First-principles data

Crystal; Space group; System; Theory; Remark; Result; observed
CoNiIn2; P4/mmm, No. 123; -2.4% biaxial strain in the (001) plane; LDA; -; volume per atom 14.2 Å³ per atom; -
ordered InSe0.25S0.75; P-3m1, No. 164; P-3m1 order with 17% unlike pairs; r2SCAN+D3(BJ); -; volume per atom 27.2 Å³ per atom; -
Tm2Ni12P7; P-6, No. 174; -; PBE; -; enthalpy of formation -0.78 eV/atom; -
Si5C3; P-43m; -; PBEsol; -; volume per atom 12.5 Å³ per atom; -
Pb3HfZr2O9; Cmmm, No. 65; -; PBE; -; computed Eg^dir 2.473 eV; -
Al8P2As3Sb3; P3m1; -2.4% uniaxial strain along [0001]; PET-MAD-S 1.6 (machine-learned potential); -; "E(ε) − E(0) 5.701 meV atom⁻¹; uniaxial tensile stress (negative in compression) -3.067 GPa"; -
wurtzite ZnS; P63mc; started as wurtzite; WC; -; enthalpy of formation -0.76 eV/atom; ZnS (sphalerite, F-43m): formation enthalpy -206 kJ/mol (298 K)
TiPtSe4; C2/m, No. 12; -; PBE+D3(BJ); -; volume per atom 20.8 Å³ per atom; -
ordered In0.5Al0.5Sb; P3m1, No. 156; +3.6% shear strain between [11-20] and [0001]; GW (G0W0@LDA); -; computed energy gap 0.80 eV; -
famatinite Cu3SbS4; -; +3% biaxial strain in the (100) plane; r2SCAN; -; "c-axis lattice parameter 11.06 Å; ρ_calc 4.629 g/cc; mean nearest-neighbour distance 2.323 Å; distance from sulfur to the closest atom in its first coordination shell 2.303 Å; largest S–ligand distance in the first coordination shell 2.454 Å; strain component in the direction normal to (100) -3.821 %"; "unstrained Cu3SbS4 (I-42m): a = 5.394, c = 10.724 Å (polycrystal, XRD); unstrained Cu3SbS4 (famatinite, I-42m): density 4.635 g/cm³ (300 K)"
WN2; P63/mmc; -1.2% uniaxial strain along [0001]; PBE; without LO-TO splitting; highest optical phonon frequency at Γ 1137 cm^-1; -
ordered In0.75Ga0.25Te0.5Se0.5; P3m1, No. 156; -3.6% biaxial strain in the (0001) plane; r2SCAN+rVV10; -; "E(ε) − E(0) 21.60 meV atom⁻¹; mean in-plane stress σ∥ (positive = tensile) -3.282 GPa"; -
FeSeS; Pmn2_1, No. 31; +1.2% biaxial strain in the (100) plane; PBEsol; -; lowest optical phonon frequency at Γ (imaginary shown as negative) 161.4 cm^-1; -
HgCdC2O6; R-3; +3% biaxial strain in the (0001) plane; PBE; -; "reciprocal of the direction-averaged inverse hole effective mass 1.776 mₑ; E(ε) − E(0) 8.908 meV atom⁻¹; mean in-plane stress σ∥ (positive = tensile) 3.918 GPa"; -
WReSe4; P-6m2; -; rev-vdW-DF2; -; net spin moment 0.07 Bohr magnetons per atom; -
LiMg7; P-6m2, No. 187; +0.5% biaxial strain in the (0001) plane; PBEsol; -; "near-Fermi-level density of states (DOS, window half-width ≈ 0.2 eV) 0.388 states/eV per atom; E(ε) − E(0) 0.240 meV atom⁻¹; mean in-plane stress σ∥ (positive = tensile) 0.399 GPa"; -